Formula & Symmetry & Case & Functional & Remark & Result & measured \\
\hline
In$_{2}$GaP$_{3}$ & I$\bar{4}$m2 & -0.75% biaxial strain parallel to (001) & r2SCAN & - & lowest optical phonon frequency at Γ (imaginary shown as negative) 66.95 cm-1; direction-averaged lattice contribution to the thermal conductivity at 300 K 44.31 W m-1 K-1; basal-plane (⊥ c) lattice thermal conductivity at T = 300 K 48.16 W m-1 K-1; Tr(κ$_{L}$)/3 at 300 K with zero isotopic mass variance 45.43 W m-1 K-1 & - \\
Y$_{4}$AsP$_{2}$Se & P2/m & +1.5% biaxial strain parallel to (001) & PBEsol & - & N(E) within ~0.2 eV of E$_{F}$ 0.213 states/eV per atom; E$_{strain}$ 4.931 meV/atom; mean biaxial stress (tension positive) 2.289 GPa & - \\
MoSnO$_{4}$ & P2$_{1}$3 & +3% biaxial (001) strain at constant perpendicular cell length & HSE06 & - & theoretical lowest direct bandgap 4.044 eV & - \\
BaPtWO$_{6}$ & P312 & - & LDA & - & C$_{13}$ 73.65 GPa; C$_{33}$ 106.9 GPa; C$_{44}$ 37.55 GPa; Poisson's ratio (Hill) 0.353; v$_{L}$ (polycrystal) 4.435 km/s; speed of sound (shear waves, polycrystal) 2.113 km/s & - \\
CdPb$_{2}$Sn$_{2}$Te$_{5}$ & Imm2 & in the unit cell of MgPb$_{2}$Sn$_{2}$Te$_{5}$ & r2SCAN & - & lowest optical phonon frequency at Γ (imaginary shown as negative) -38.77 cm-1 & - \\
Zr$_{6}$C & P$\bar{3}$1m & - & AM05 & doubtful: it includes the strain energy of another functional's geometry & enthalpy of formation -0.21 eV per atom & - \\
C15 Laves phase TaV$_{2}$ & - & +1.6% biaxial strain parallel to (111) & PET-MAD-S 1.6 (machine-learned potential) & - & mean atomic volume 15.2 Å3/atom & unstrained TaV2 (Fd-3m): volume 15.29 Å³/atom (diffraction) \\
BiTaO4 & Cmc21 & - & r2SCAN+D3(BJ)-ATM & - & mean electronic dielectric constant ε$_{∞}$ 5.493; n$_{avg}$ (long-wavelength limit, mean over directions) 2.344 & - \\
Ba$_{2}$Cr$_{2}$OSe$_{2}$F$_{2}$ & I4/mmm & - & r2SCAN & not the ground state; doubtful & largest atomic spin magnetic moment 3.371 μ_B & - \\
HgSc2SeTe3 & P1 & - & optPBE-vdW & - & electron effective mass 0.41 m₀ & - \\
LaScNi$_{2}$Sn$_{2}$ & P$\bar{3}$m1 & - & MACE-MPA-0 (machine-learned potential) & - & lowest optical phonon frequency at Γ (imaginary shown as negative) 59.90 cm-1 & - \\
MgCd4O5 & I-4 & -2.25% uniaxial strain along [001] & PBEsol0+SOC & - & theoretical bandgap 2.23 eV & - \\
V$_{3}$W$_{5}$ & Im$\bar{3}$m & +1.5% biaxial strain parallel to (110) & r2SCAN & without LO-TO splitting & top zone-centre optical mode 301 cm-1 & - \\
CuSiO3 & Pmma & +1% biaxial strain in the (001) plane & PBEsol+SOC & not the ground state & largest atomic spin magnetic moment 0.635 μ_B; maximum magnitude of the site-projected orbital moment 0.067 μ_B & - \\
In3P2Sb & I-4m2 & - & r2SCAN & - & theoretical bandgap 0.30 eV & - \\
LuBiO4 & C2/c & on the lattice of ScBiO4 & HSE06 & - & theoretical bandgap 2.47 eV & - \\
chalcopyrite CdGeP2 & I-42d & -0.5% uniaxial strain along [001] & HSE06 & - & theoretical lowest direct bandgap 1.670 eV; E$_{strain}$ 0.109 meV/atom; applied uniaxial stress (σ > 0 for tension) -0.308 GPa & unstrained CdGeP2 (chalcopyrite, I-42d): band gap 1.72 eV \\
ScGaAlN$_{3}$ & Imm2 & -0.75% strain applied along the [010] axis & rev-vdW-DF2 & - & theoretical bandgap 1.66 eV & - \\
cuprite (Cu$_{2}$O) & - & +3% biaxial (111) strain at constant perpendicular cell length & WC & - & theoretical bandgap 0.39 eV & unstrained Cu2O (cuprite, Pn-3m): band gap 2.0 eV \\
HfCuSi2 & P4/nmm & +1.2% biaxial strain in the (001) plane & PBEsol & - & lowest optical phonon frequency at Γ (imaginary shown as negative) 106.3 cm-1 & - \\
Zn$_{6}$S$_{5}$Se & P3m1 & - & PBEsol & - & enthalpy of formation -0.80 eV per atom & - \\
TaV$_{2}$SiC$_{4}$ & P3m1 & -2% biaxial strain parallel to (10$\bar{1}$0) & r2SCAN & - & length of lattice vector c 10.47 Å; ρ 6.492 g/cm^3; mean nearest-neighbour distance 1.928 Å; shortest C–neighbor distance in the first coordination shell 1.898 Å; maximum distance from C to its first-shell neighbors 2.055 Å; ε$_{zz}$ (z normal to the (10$\bar{1}$0) plane) 1.681 % & - \\
Zn$_{2}$YSi$_{2}$ & P4/mmm & - & PET-MAD-S 1.6 (machine-learned potential) & - & frequency of the highest optical mode at Γ in the computed cell 467.0 cm-1 & - \\
C$_{2}$F$_{6}$S & P2$_{1}$/m & - & PBEsol+D3(BJ) & - & mean atomic volume 14.2 Å3/atom & - \\
InGa$_{3}$P$_{2}$Sb$_{2}$ & P3m1 & +1.5% biaxial strain parallel to (0001) & PBEsol & without LO-TO splitting & top zone-centre optical mode 337 cm-1 & - \\
InAl3P2As2 & R3m & -1% biaxial strain in the (0001) plane & r2SCAN-L & - & mean atomic volume 22.5 Å3/atom & - \\
Sc$_{4}$CS$_{3}$ & I4/mmm & - & PET-OMAD-S (machine-learned potential) & - & bulk modulus B$_{0}$ 105 GPa & - \\
In$_{2}$Al$_{3}$GaAs$_{4}$P$_{2}$ & Cm & - & PBEsol & - & H$_{V}$ (empirical estimate) 5.493 GPa; v$_{L}$ (polycrystal) 5.207 km/s; speed of sound (shear waves, polycrystal) 2.894 km/s; Debye characteristic temperature from elastic data 334.4 K & - \\
BeZn$_{3}$Se$_{2}$Te$_{2}$ & Pmm2 & - & r2SCAN & without LO-TO splitting & top zone-centre optical mode 476 cm-1 & - \\
Ge$_{3}$Si$_{11}$ & I$\bar{4}$m2 & - & PBEsol & doubtful & electron effective mass 0.27 m₀ & - \\
Pb2Sn2SSe3 & Pmm2 & -1.5% uniaxial strain along [010] & WC & - & E$_{strain}$ 2.850 meV/atom; applied uniaxial stress (σ > 0 for tension) -2.333 GPa & - \\
monoclinic CsI2In & C2/c & - & HSE06 & - & theoretical bandgap 2.98 eV & - \\